Simulation summary

[TASK] C20H10N2 in P-1, external pressure of 3 GPa: calculated lowest direct band-gap energy E_dir = 0.922 eV
[r2SCAN+D3(BJ)] C18H12N2S2 in C2: calculated lowest direct band-gap energy E_dir = 3.178 eV
[r2SCAN] TiNa2N2 in P-3m1, in the Cu2TiN2 lattice (remark: doubtful: the gap is so narrow that the bands may be crossed or inverted): calculated lowest direct band-gap energy E_dir = 0.112 eV
[RS-DDH] HfS2 in Pca21: calculated lowest direct band-gap energy E_dir = 2.039 eV
[HSE06] ZnCu2GeTe4 in I-4, external pressure of 1.5 GPa: calculated lowest direct band-gap energy E_dir = 0.802 eV
[revTPSS] Sn2La2O7 in Fd-3m: calculated lowest direct band-gap energy E_dir = 2.897 eV [experiment: band gap = 4.3 eV (pyrochlore)]
[r2SCAN+D3(BJ)] C4H12Al2B12Cl12 in P21/c, external pressure of 2 GPa: calculated lowest direct band-gap energy E_dir = 3.423 eV
[HSE06+D3] C2F6Hg2O6S2 in P-1, external pressure of 1.5 GPa: calculated lowest direct band-gap energy E_dir = 4.916 eV
[rVV10] C54H58Si2 in P-1: calculated lowest direct band-gap energy E_dir = 0.740 eV
[LDA] Pb3CdSnTe5 in R3m: calculated lowest direct band-gap energy E_dir = 0.603 eV
[HSE06] SnIn4S4 in Pa-3, in the In4SnSe4 lattice: calculated lowest direct band-gap energy E_dir = 1.787 eV, harmonic mean of the directional hole effective masses = 0.542 mₑ
[GW (G0W0 from PBE)] Bi2Se2Te in R3m: calculated lowest direct band-gap energy E_dir = 0.703 eV [experiment: Bi2Se2Te (alloy, R-3m): band gap = 0.25 eV (ARPES at 10-80 K)]
[r2SCAN50] ZnCd2SSe2 in Cmc21, -1.2% [100] uniaxial strain: calculated lowest direct band-gap energy E_dir = 4.465 eV
[TASK] Sn3MgPbSe2Te3 in Amm2, (001) biaxial strain, ε = +1%: calculated lowest direct band-gap energy E_dir = 0.804 eV
[r2SCAN+rVV10] ZrPt4S7Se3 in P3m1 (remark: doubtful: the gap is so narrow that the bands may be crossed or inverted): calculated lowest direct band-gap energy E_dir = 0.894 eV
[HSE06] AgCuGeS3 in Cm, (001) biaxial strain, ε = -1.5%: calculated lowest direct band-gap energy E_dir = 0.748 eV
[HSE06] kesterite SnZnCu2S4, (110) biaxial strain, ε = +0.8%: calculated lowest direct band-gap energy E_dir = 1.466 eV
[HSE03] Cd5S4Se in I4/m, -2% [001] uniaxial strain: calculated lowest direct band-gap energy E_dir = 1.203 eV, median optical transition energy E_med = 5.199 eV
[rev-vdW-DF2] Mo2W2SeTe7 in Cm, (100) biaxial strain, ε = -1%: calculated lowest direct band-gap energy E_dir = 0.864 eV
[evGW@r2SCAN] CaBa4Te5 in R-3m: calculated lowest direct band-gap energy E_dir = 3.343 eV
[SCAN0] n-butane (C4H10): calculated lowest direct band-gap energy E_dir = 9.541 eV
[LDA] C7H4Br2O in P21/m, (010) biaxial strain, ε = -1.5%: calculated lowest direct band-gap energy E_dir = 2.151 eV
[HSE06] BiInCd2O6 in R3: calculated lowest direct band-gap energy E_dir = 1.405 eV
[LDA] AlScY2O6 in R-3: calculated lowest direct band-gap energy E_dir = 4.262 eV